Measurements on TaVO5 (Pnma) find a volume of 16.19 Å³/atom (diffraction). We ran PBEsol on tantalum vanadium oxide (TaVO$_5$) (space group P2/m) and found that its volume per atom is 16 A^3/atom.
When hafnium tin selenide (HfSnSe$_4$) (space group C2/m) is calculated with PBE+D3(BJ), the mean density of states in a window of roughly ±0.2 eV centred on E$_F$ is 0.229 states/eV per atom.